Calculated properties

HSE06@PBE predicts that the (110) surface of Na2S (Fm-3m) (6.8 Å film) has a computed band gap of 3.05 eV.
rSCAN predicts that WIrRu2O8 (P2/m) has a computed band gap of 0.00 eV.
GGA-PBE gives LaCo4Zn intermetallic (P-6m2) a computed band gap of 0.00 eV.
revPBE+D3(BJ) gives the (10-10) surface of wurtzite InP (P63mc) (3.6 Å film) a computed band gap of 1.92 eV. In experiments on InP (P63mc), the band gap is 1.42 eV (nanostructure, 300 K, photoluminescence).
r²SCAN+D3(BJ) gives a 2D sheet of TeSeO6 (C2) (2 layers thick) a computed band gap of 3.01 eV.
GGA-PBEsol predicts that Al2CuO4 spinel has a computed band gap of 0.00 eV.
GGA-PBE gives a (100)-oriented surface of NbTiO4 (niobium titanium oxide) (I-4m2) (5.9 Å thin film) a computed band gap of 0.00 eV.
HSE06@PBE gives kieserite-type MgH2SeO5 (C2/c) a computed band gap of 5.43 eV.
GGA-PBEsol predicts that a (001)-oriented surface of ZrTi2N3 (zirconium titanium nitride) (Immm) (9.2 Å thin film) has a computed band gap of 0.00 eV.
HSE gives a (10-10)-oriented surface of 2H-InAs (14.9 Å thin film) a computed band gap of 1.05 eV. When InAs (wurtzite, P63mc) is measured, the band gap is 0.44 eV (nanostructure, 300 K, polarized photocurrent spectroscopy).
GGA-PBE gives the (10-10) surface of GeTe (P63/mmc) (7.4 Å film) (remark: doubtful: the gap is so narrow that the bands may be crossed or inverted) a computed band gap of 0.09 eV. Measurements on bulk GeTe (R3m) find an optical gap of 0.5 eV.
GGA-PBEsol gives Co2NiPtSi8 (cobalt nickel platinum silicide) (P2/m) a computed band gap of 0.00 eV.
GGA-PBE gives a (110)-oriented surface of zinc-blende CdS (F-43m) (6.2 Å thin film) a computed band gap of 1.82 eV. As measured, bulk CdS (sphalerite, F-43m) has a band gap of 2.42 eV (298 K).
GGA-PBE predicts that MnRuO3 (manganese ruthenium oxide) (R3c) has a computed band gap of 0.00 eV.
GGA-PBEsol predicts that the (110) surface of Mn2PdNi (P4/mmm) (8.1 Å film) has a computed band gap of 0.00 eV.
DFT-LDA predicts that a sheet of CuAlPBr (R3m) (4 layers) has a computed band gap of 0.00 eV.